trigonal Ba1 S3 Sc2 (P-3m1) / DFT (PBEsol) / lattice parameter a 3.795 angstrom / unit-cell parameter c 9.920 angstrom
BaAuCu (P-6m2) / r2SCAN meta-GGA / lattice parameter a 4.553 angstrom / unit-cell parameter c 4.428 angstrom
tetragonal Fe1 Pd6 W1 (P4/mmm) / r2SCAN meta-GGA / lattice parameter a 3.893 angstrom / unit-cell parameter c 7.737 angstrom
orthorhombic In2 Ir1 O6 (Pnnm) / r2SCAN meta-GGA / lattice parameter a 4.976 angstrom / b-axis lattice constant 5.472 angstrom / unit-cell parameter c 8.704 angstrom
Hf4FeP (P4/mcc), C substituting for P, 1 in 4 / r2SCAN meta-GGA / lattice parameter a 6.162 angstrom / unit-cell parameter c 5.567 angstrom / avg. dopant–NN distance (10 neighbors) 2.678 angstrom / relative change in mean atomic volume -2.192 %
orthorhombic Ca2SnO4 (calcium orthostannate) (Pbam), Si on the Sn site, 1 in 4 / HSE06 hybrid DFT / lattice parameter a 5.700 angstrom / b-axis lattice constant 9.597 angstrom / unit-cell parameter c 3.203 angstrom / avg. dopant–NN distance (6 neighbors) 1.881 angstrom / relative change in mean atomic volume -3.853 %
hexagonal Al1 Ga1 N2 Sc4 (P-6m2) / r2SCAN meta-GGA / lattice parameter a 3.214 angstrom / unit-cell parameter c 14.25 angstrom / mass density 3.968 g/cm3 / mean nearest-neighbour distance 2.414 angstrom / shortest interatomic distance d_min 2.224 angstrom
tetragonal Mg1 Ni1 Si1 (I4/mmm) / r2SCAN meta-GGA / lattice parameter a 3.898 angstrom / unit-cell parameter c 11.81 angstrom
hexagonal Br1 H1 O1 Sr1 (P6_3mc) / r2SCAN meta-GGA / lattice parameter a 4.194 angstrom / unit-cell parameter c 10.59 angstrom
rhombohedral In1 Sc2 Se1 (R-3m) / r2SCAN meta-GGA / lattice parameter a 3.692 angstrom / unit-cell parameter c 22.85 angstrom / mass density 5.239 g/cm3 / mean nearest-neighbour distance 2.781 angstrom / mean bond length at the In site for 6-fold coordination 3.033 angstrom
AgInP2Se6 (P-31c), Au substituting for Ag, 1 in 4 / r2SCAN+D3(BJ) / lattice parameter a 6.486 angstrom / unit-cell parameter c 13.41 angstrom / relative change in mean atomic volume 0.237 %
CsK2Br3 (P-3m1), Se substituting for Br (next to 6 K), 1 in 12 / HSE06 hybrid DFT / lattice parameter a 4.907 angstrom / unit-cell parameter c 11.85 angstrom / avg. dopant–NN distance (6 neighbors) 3.407 angstrom / relative change in mean atomic volume 0.600 %
orthorhombic BeBr2 (beryllium bromide) (Ibam), Se on the Br site, 5% Se / r2SCAN+D3(BJ) / lattice parameter a 5.441 angstrom / b-axis lattice constant 10.49 angstrom / unit-cell parameter c 5.516 angstrom / avg. dopant–NN distance (2 neighbors) 2.202 angstrom / relative change in mean atomic volume -0.657 %
Sc4Co3Ga (P4/mmm), Pb substituting for Ga, 1 in 4 / DFT (PBEsol) / lattice parameter a 3.108 angstrom / unit-cell parameter c 13.11 angstrom / avg. dopant–NN distance (14 neighbors) 3.083 angstrom / relative change in mean atomic volume 2.214 %
trigonal Cu1 Te2 Zr6 (P31m), S on the Te site, 1 in 12 / r2SCAN meta-GGA / lattice parameter a 7.628 angstrom / unit-cell parameter c 3.803 angstrom / avg. dopant–NN distance (9 neighbors) 2.884 angstrom / relative change in mean atomic volume -1.067 %
TaAs (I41md), Zr substituting for Ta, 1 in 18 / r2SCAN meta-GGA / lattice parameter a 3.449 angstrom / unit-cell parameter c 11.77 angstrom / avg. dopant–NN distance (6 neighbors) 2.663 angstrom / relative change in mean atomic volume 0.780 %
chalcopyrite cadmium tin arsenide, Mg on the Sn site, 1 in 8 / r2SCAN meta-GGA / lattice parameter a 6.097 angstrom / unit-cell parameter c 12.14 angstrom / avg. dopant–NN distance (4 neighbors) 2.604 angstrom / relative change in mean atomic volume -0.638 %
rhombohedral Cs2 F6 Ga1 Na1 (R-3m) / r2SCAN meta-GGA / lattice parameter a 6.227 angstrom / unit-cell parameter c 30.17 angstrom [expt.: a = 6.22, c = 30.19 Å (12L elpasolite, Cs2NaCrF6 type)]
Cs2Li3At5 (C2/m), Pb substituting for Li (6-fold site), 1 in 9 / HSE06 hybrid DFT / lattice parameter a 17.21 angstrom / b-axis lattice constant 4.873 angstrom / unit-cell parameter c 11.64 angstrom / avg. dopant–NN distance (6 neighbors) 3.541 angstrom / relative change in mean atomic volume 2.581 %
cubic Cu1 In1 Nb1 Rh1 (F-43m), vanadium on the Nb site, 1 in 8 / r2SCAN meta-GGA / lattice parameter a 6.304 angstrom / avg. dopant–NN distance (8 neighbors) 2.642 angstrom / relative change in mean atomic volume -0.805 %
FrNa2P (Pmmn) / r2SCAN meta-GGA / lattice parameter a 4.977 angstrom / b-axis lattice constant 7.056 angstrom / unit-cell parameter c 7.471 angstrom
monoclinic Hf1 S2 Se2 Ta1 (C2/m) / r2SCAN+D3(BJ) / lattice parameter a 13.58 angstrom / b-axis lattice constant 3.532 angstrom / unit-cell parameter c 6.155 angstrom
W3MoS2Se6 (Cm) / r2SCAN+D3(BJ) / lattice parameter a 6.523 angstrom / b-axis lattice constant 25.91 angstrom / unit-cell parameter c 3.264 angstrom
tetragonal K3 Nb1 O8 (I-42m), Ba on the K site (8-fold site), 1 in 12 / r2SCAN meta-GGA / lattice parameter a 6.822 angstrom / unit-cell parameter c 7.741 angstrom / avg. dopant–NN distance (8 neighbors) 2.717 angstrom / relative change in mean atomic volume 0.072 %
monoclinic arsenic(III) telluride / rVV10 / lattice parameter a 14.59 angstrom / b-axis lattice constant 4.133 angstrom / unit-cell parameter c 10.20 angstrom [expt.: a = 14.342, b = 4.016, c = 9.89 Å (300 K, powder X-ray diffraction, on the paper's own axes)]
rhombohedral Co2 Ni3 Pt2 (R-3m), Fe on the Ni site (next to 6 Co and 6 Ni), 16.7% Fe / r2SCAN meta-GGA / lattice parameter a 2.642 angstrom / unit-cell parameter c 43.24 angstrom / avg. dopant–NN distance (12 neighbors) 2.535 angstrom / relative change in mean atomic volume 0.873 %
Sc3Rh2In3 (P-62m) / r2SCAN meta-GGA / lattice parameter a 7.452 angstrom / unit-cell parameter c 3.276 angstrom
orthorhombic CuTa2O6 (copper(II) tantalate) (Imm2), Ag on the Cu site, 1 in 4 / r2SCAN meta-GGA / lattice parameter a 5.546 angstrom / b-axis lattice constant 7.501 angstrom / unit-cell parameter c 5.426 angstrom / avg. dopant–NN distance (5 neighbors) 2.389 angstrom / relative change in mean atomic volume 3.945 %
rhombohedral Br6 In1 K1 Sr2 (R3) / DFT (PBEsol) / lattice parameter a 7.997 angstrom / unit-cell parameter c 20.31 angstrom
Y2NiGe3 (P6/mmm), Zn substituting for Ni, 1 in 4 / r2SCAN meta-GGA / lattice parameter a 8.181 angstrom / unit-cell parameter c 4.095 angstrom / avg. dopant–NN distance (3 neighbors) 2.358 angstrom / relative change in mean atomic volume 0.989 %
Sr2Ca3LaTe6 (C2/m) / r2SCAN meta-GGA / lattice parameter a 20.03 angstrom / b-axis lattice constant 4.582 angstrom / unit-cell parameter c 9.209 angstrom
rhombohedral La1 Mg9 Y2 (R-3m), Sr on the La site, 1 in 4 / r2SCAN meta-GGA / lattice parameter a 6.088 angstrom / unit-cell parameter c 29.53 angstrom / avg. dopant–NN distance (20 neighbors) 3.872 angstrom / relative change in mean atomic volume 0.646 %